Computed values

Compound; Symmetry; Case; Functional; Remark; Result; lab value
Ta2NbN3; No. 189; +3% uniaxial strain along [0001], other dimensions held; GGA-PBEsol; -; "average nearest-neighbor distance 2.085 Å; shortest center-to-vertex distance in the Ta coordination polyhedron 2.034 Å; d_max from Ta to its first coordination shell 2.178 Å"; -
Nb3Mo2CN4; No. 38; -1.5% biaxial strain in the (001) plane; SevenNet-0 (machine-learned potential); -; volume per atom 10.7 Å3/atom; -
Al2PSb; No. 123; at 3 GPa; GGA-PBEsol; -; "a-axis lattice constant 3.792 Å; cell parameter along the c axis 5.320 Å; ρ 4.486 g/cm^3; average nearest-neighbor distance 2.660 Å; shortest center-to-vertex distance in the Al coordination polyhedron 2.660 Å; d_max from Al to its first coordination shell 2.682 Å"; -
AlN; -; -0.75% biaxial strain in the (0001) plane; GGA-PBE; -; calculated band gap Eg 4.21 eV; unstrained AlN (P63mc): band gap 6.1 eV (direct)
K3Cu3As2; No. 166; -1.5% biaxial strain in the (0001) plane; r²SCAN; -; strain component in the direction normal to (0001) 1.101 %; -
SnSiGeO6; No. 1; -4.5% biaxial strain in the (001) plane; GGA-PBE; -; volume per atom 14.2 Å3/atom; -
ferroelectric orthorhombic ZrO2; -; -; LDA; -; calculated minimum direct band gap 3.914 eV; ZrO2 (monoclinic, P21/c): smallest direct gap 5.3 eV (electron energy loss spectroscopy)
rock-salt PbTe; No. 225; -; PET-OMAD-S (machine-learned potential); -; volume per atom 33.4 Å3/atom; volume 33.60 Å³/atom (diffraction)
In2Si2O7; No. 12; -; r²SCAN; -; calculated minimum direct band gap 3.827 eV; -
RbH2PO4; No. 122; -; MACE-MPA-0 (machine-learned potential); -; volume per atom 13.6 Å3/atom; RbH2PO4 (Fdd2): volume 13.04 Å³/atom (diffraction)
Cd2AsBr; No. 187; -; GGA-PBE; -; "density of states within about 0.2 eV of the Fermi energy 0.239 states/eV per atom; average band velocity magnitude at EF 4.197 10⁵ m/s"; -
YScInN3; No. 65; -; LAK; doubtful: it includes the strain energy of another functional's geometry; energy relative to the ordered I4mm structure 7.965 meV per atom; -
LaCuGa2; Cmmm; at 9 GPa; PET-OMAD-S (machine-learned potential); doubtful: it relaxed to a cell whose proportions differ from the given one's by over 8%; volume per atom 17.7 Å3/atom; -
YLaAl2O6; No. 14; -; GGA-PBE; doubtful: it includes the strain energy of another functional's geometry; formation energy from the elements -3.05 eV per atom; -
LiBiO3; No. 167; -; GGA-PBEsol; -; bulk elastic modulus 116 GPa; -
Zn2VGe2; No. 44; -; WC; -; "density of states within about 0.2 eV of the Fermi energy 0.783 states/eV per atom; spin polarization around the Fermi energy 15.86 %; largest single-site spin moment (m_max) 1.481 μ_B"; -